geikielite (magnesium titanate)
functional: GGA-PBEsol
formation energy: -3.04 eV atom⁻¹
lab value: formation enthalpy -1572 kJ/mol (powder, 298 K, quoted from thermochemical tables)

β-beryllium iodide
functional: optB88-vdW
formation energy: -0.60 eV atom⁻¹
lab value: BeI2 (phase not stated): formation enthalpy -192.5 kJ/mol (298.15 K)

CZTS in I$\bar{4}$
functional: PBE0
formation energy: -0.60 eV atom⁻¹
lab value: formation enthalpy -468 kJ/mol (at 298 K, by reaction calorimetry from simple sulphides)

KNbO3 in Pm-3m
functional: r2SCAN meta-GGA
formation energy: -2.78 eV atom⁻¹
lab value: KNbO3 (orthorhombic perovskite, Amm2): formation enthalpy -1336 kJ/mol (powder, 298 K, oxide melt solution calorimetry with thermochemical cycle)